{"formula": "Hf3Zr3GaBi2", "sg": "P-62m, no. 189", "case": "ε_biax = +4.5% in the (11-20) plane", "xc": "DFT-r2SCAN", "V/N [Å³/atom]": 23.6}
{"formula": "Cs2CdPb", "sg": "Cmcm", "xc": "PET-MAD-S 1.6 (machine-learned potential)", "ΔEf [eV atom⁻¹]": -0.29}
{"formula": "ordered Ga0.5Al0.5Bi", "sg": "Pmm2, no. 25", "xc": "BEEF-vdW", "computed VBM–CBM gap [eV]": 0.00}
{"formula": "Bi8TeSe3O2", "sg": "Pm", "xc": "rev-vdW-DF2", "V/N [Å³/atom]": 28.9}
{"formula": "La2FeIr4Sn3", "sg": "P-4m2", "case": "on the lattice of La2FeIr4Ge3", "xc": "DFT-r2SCAN", "magnetic moment [μB per atom]": 0.27}
{"formula": "MgBeMn2Te4", "sg": "Cm, no. 8", "xc": "DFT-r2SCAN", "directional harmonic mean hole mass ⟨1/mh*⟩⁻¹ [m₀]": 0.783, "largest on-site spin moment [μB]": 4.353}
{"formula": "WMo2Ru3", "sg": "P-6m2, no. 187", "xc": "DFT-r2SCAN", "cell parameter a [Å]": 2.762, "lattice constant c [Å]": 13.31, "calculated density [g/cm³]": 12.82, "mean nearest-neighbor separation [Å]": 2.726}
{"formula": "PtPdGe2Si2", "sg": "R-3m, no. 166", "xc": "DFT-PBEsol", "V/N [Å³/atom]": 17.0}
{"formula": "MnCoPd2Ge8", "sg": "I4mm, no. 107", "xc": "DFT-r2SCAN", "remark": "not the ground state", "ΔEf [eV atom⁻¹]": 0.13}
{"formula": "InMnVBr6", "sg": "P312, no. 149", "xc": "mBEEF", "magnetic moment [μB per atom]": 0.78}
{"formula": "C5H4Cl2OS2", "sg": "C2/c", "xc": "DFT (LDA)", "remark": "doubtful: it includes the strain energy of another functional's geometry", "ΔEf [eV atom⁻¹]": -0.28}
{"formula": "ordered Zr0.5Ti0.5Si", "sg": "Pmm2, no. 25", "case": "P = 9 GPa", "xc": "SCAN", "near-Fermi-level density of states (DOS, window half-width ≈ 0.4 eV) [states/eV per atom]": 0.481}
{"formula": "ordered Mg0.5Cd0.5S", "sg": "P3m1, no. 156", "xc": "DFT-HSE06", "ΔEf [eV atom⁻¹]": -1.14}
{"formula": "RbZnP", "sg": "P-6m2, no. 187", "xc": "DFT-r2SCAN", "V/N [Å³/atom]": 26.1}
{"formula": "TaMnNi5Rh", "sg": "Pmmm, no. 47", "case": "ε_[010] = +1.6%, uniaxial", "xc": "DFT (LDA)", "near-Fermi-level density of states (DOS, window half-width ≈ 0.2 eV) [states/eV per atom]": 0.781, "degree of spin polarisation around EF [%]": 12.08, "largest on-site spin moment [μB]": 3.208}
{"formula": "SrAg2S2", "sg": "I4/mmm", "xc": "PBEsol+D3", "remark": "doubtful", "directional harmonic mean hole mass ⟨1/mh*⟩⁻¹ [m₀]": 0.540}
{"formula": "Sc3VCo4", "sg": "P4/mmm, no. 123", "xc": "DFT-r2SCAN", "V/N [Å³/atom]": 14.1}
{"formula": "In3Al3As4P2", "sg": "Cm, no. 8", "xc": "rev-vdW-DF2", "remark": "doubtful: it includes the strain energy of another functional's geometry", "ΔEf [eV atom⁻¹]": -0.34}
{"formula": "D0a MoNi3", "case": "ε_biax = +1.6% in the (001) plane", "xc": "DFT-PBEsol", "V/N [Å³/atom]": 11.7, "expt.": "unstrained MoNi3 (Pmmn): volume 11.90 Å³/atom (diffraction)"}
{"formula": "RuPdNi2B2", "sg": "Fmm2, no. 42", "xc": "optB88-vdW", "remark": "doubtful: the average over energy may be far from the value at the Fermi level itself, and can even change the other way", "near-Fermi-level density of states (DOS, window half-width ≈ 0.2 eV) [states/eV per atom]": 0.532}
{"formula": "Ge2Bi2S5", "case": "sheet", "xc": "HSE12s", "computed VBM–CBM gap [eV]": 1.10}
{"formula": "Pb2Te5", "sg": "C2/m, no. 12", "case": "with the lattice vectors of Sn2Te5", "xc": "DFT-HSE06", "computed smallest valence-to-conduction band gap at the same k-point [eV]": 1.028}
{"formula": "AgSeO3", "sg": "P21/m, no. 11", "xc": "B1WC", "computed VBM–CBM gap [eV]": 1.79}
{"formula": "MnCO3", "sg": "P2/c", "case": "spins parallel", "xc": "DFT-r2SCAN", "V/N [Å³/atom]": 10.7, "expt.": "MnCO3 (R-3c): volume 10.29 Å³/atom (295 K, diffraction)"}
{"formula": "In4Sn4Bi3Sb", "sg": "P-43m", "case": "at 2 GPa", "xc": "DFT-r2SCAN", "computed VBM–CBM gap [eV]": 0.00}
{"formula": "InBN2", "sg": "R3m, no. 160", "xc": "SCAN", "directional harmonic mean hole mass ⟨1/mh*⟩⁻¹ [m₀]": 0.354}
{"formula": "CaPd5AlGa", "sg": "I4mm", "xc": "AM05", "near-Fermi-level density of states (DOS, window half-width ≈ 0.2 eV) [states/eV per atom]": 0.362}
{"formula": "ScSnN", "sg": "P-6m2, no. 187", "xc": "DFT-PBEsol", "ΔEf [eV atom⁻¹]": -0.86}
{"formula": "HIrS2", "sg": "Pmn21, no. 31", "xc": "revPBE0", "computed VBM–CBM gap [eV]": 2.50}
{"formula": "BaSr2Ti3O9", "sg": "P-3m1, no. 164", "xc": "rigid-ion Morse (force field)", "V/N [Å³/atom]": 12.3}
{"formula": "MgZnO2", "sg": "Pm", "xc": "MACE-MPA-0+D3(BJ) (machine-learned potential)", "energy relative to the Pna21 phase [meV atom⁻¹]": 2.42}
{"formula": "Ba2LaRhO6", "sg": "C2/m, no. 12", "xc": "vdW-DF-cx", "magnetic moment [μB per atom]": 0.19}